First-principles data

ErP2 in P6/mmm by MACE-MPA-0 (machine-learned potential) -> atomic volume 17.7 Å^3/atom
HfSeTe in P3m1, -3% uniaxial strain along [1-100] by PBE+D3(BJ) -> D(E) averaged from about 0.2 eV below to about 0.2 eV above EF 0.249 states/eV per atom, mean Fermi speed 4.689 10⁵ m/s, strain energy Es 6.099 meV atom⁻¹, uniaxial stress (tension positive) -2.395 GPa
wurtzite SZn, wurtzite input cell by SevenNet-l3i5+D3(BJ) (machine-learned potential) -> elastic modulus C44 24.68 GPa [experiment: C44 = 28.6 GPa]
ordered Mg0.25Zn0.75O in I-42m by PBE+D4 -> calculated smallest direct gap 1.290 eV [experiment: Mg0.25Zn0.75O (alloy, P63mc): band gap = 3.83 eV (film, optical absorption)]
Ta6Ti in R-3, +2.25% biaxial (0001) strain at constant perpendicular cell length by EAM (force field) -> strain energy Es 21.16 meV atom⁻¹, average in-plane normal stress (+ tensile, − compressive) 7.910 GPa
P2Pd3S8 in P-3m1, under uniaxial strain of +3% in the [1-100] direction, other dimensions fixed by PBE+D3(BJ) (remark: without LO-TO splitting) -> top zone-centre optical mode 700 cm⁻¹ [experiment: unstrained P2Pd3S8 (P-3m1): highest zone-centre phonon = 720 cm⁻¹ (Raman)]
H6InMg2Tl in P4/mmm by PBE -> calculated smallest direct gap 2.067 eV
diamond cubic Si by LDA -> G_VRH 63.21 GPa, Hill-averaged Young's modulus 155.7 GPa, elastic modulus C11 160.8 GPa, elastic modulus C12 64.32 GPa, elastic modulus C44 75.75 GPa [experiment: shear modulus = 64 GPa (300 K), Young's modulus = 170 GPa (single crystal, bulk value), C11 = 166 GPa (diamond, single crystal, pure), C12 = 64 GPa (cubic, single crystal, 298 K, adiabatic), C44 = 79.5 GPa (diamond cubic, single crystal, 300 K, picosecond acoustics phonon imaging)]
Bi2Sb in C2/m, [001] axis strained uniaxially by +2% by PBEsol (remark: doubtful) -> D(E) averaged from about 0.2 eV below to about 0.2 eV above EF 0.112 states/eV per atom
Al6As2P3Sb in C2, under +3.6% shear between [010] and [001] by PBE+D3(BJ) -> mh* (harmonic average over directions) 0.279 m_0
AsBInN in Pmm2 by revTPSS (remark: doubtful: it includes the strain energy of another functional's geometry) -> formation energy from the elements 0.00 eV/atom
Pt2Rh in P-3m1, (0001) biaxial strain, ε = +1.5% by PBE (remark: without LO-TO splitting) -> top zone-centre optical mode 197 cm⁻¹